Calculated properties

AgCuHgSnS4 [I-4] by r2SCAN meta-GGA -> cell parameter a 5.738 Å, c 11.14 Å, D$_{calc}$ 5.604 g/cm^3, mean nearest-neighbour distance 2.378 Å
Ruddlesden-Popper Sr$_{2}$TiO$_{4}$ by rigid-ion Morse (force field) -> volume per atom 13.8 Å³ per atom; vs experiment: volume = 13.58 Å³/atom (diffraction)